Calculated properties

* Sc3Al (Pm-3m), fixed Sc3Sn cell: vdW-DF2 average DOS within approximately ±0.2 eV of the Fermi level 1.663 states/eV per atom, ⟨vF⟩ 1.961 10⁵ m/s, Hill-averaged shear modulus GH 31.68 GPa, VRH Young's modulus 77.32 GPa, single-crystal elastic constant C11 80.63 GPa, single-crystal elastic constant C12 28.82 GPa
* ZrSi2 (Cmcm), +2% biaxial strain parallel to (010), zero out-of-plane strain: MVS average DOS within approximately ±0.2 eV of the Fermi level 0.228 states/eV per atom
* Hf3Zr2Co2 (C2/m): DFT (r2SCAN) average DOS within approximately ±0.2 eV of the Fermi level 1.038 states/eV per atom
* Ti3Pd5 (P4/mmm), +2.4% axial strain in the [100] direction: DFT (PBEsol) average DOS within approximately ±0.2 eV of the Fermi level 0.701 states/eV per atom, energy relative to the unstrained structure 1.077 meV/atom, σ (uniaxial, tension positive) 0.638 GPa
* Hf2NbMo3 (R-3m), (0001) in-plane biaxial strain of +1%: DFT (r2SCAN) average DOS within approximately ±0.2 eV of the Fermi level 0.562 states/eV per atom, energy relative to the unstrained structure 3.512 meV/atom, average in-plane stress (σxx + σyy)/2 (tensile > 0) 3.081 GPa
* L21 Co2FeAl, (110) in-plane biaxial strain of +2.4%: TM average DOS within approximately ±0.2 eV of the Fermi level 0.220 states/eV per atom, ⟨vF⟩ 7.155 10⁵ m/s, spin polarization near the Fermi level 91.22 %, maximum local spin moment 2.759 Bohr magnetons [experiment: CoFe0.5Al0.5 (Pm-3m): ordered moment = 2.68 μB (film, 10 nm, for Fe, 300 K, XMCD sum rules)]
* Zr5Te4 (I4/m), +1.6% biaxial strain in the (001) plane, other dimensions held: rSCAN average DOS within approximately ±0.2 eV of the Fermi level 0.633 states/eV per atom
* Ba5Mg (Cmmm): HISS average DOS within approximately ±0.2 eV of the Fermi level 1.137 states/eV per atom, Hill-averaged shear modulus GH 5.66 GPa, VRH Young's modulus 14.12 GPa, ΔE relative to C2/m 30.24 meV/atom, Poisson's ratio (Voigt–Reuss–Hill average) 0.247, longitudinal acoustic velocity (polycrystalline average) 2.232 km/s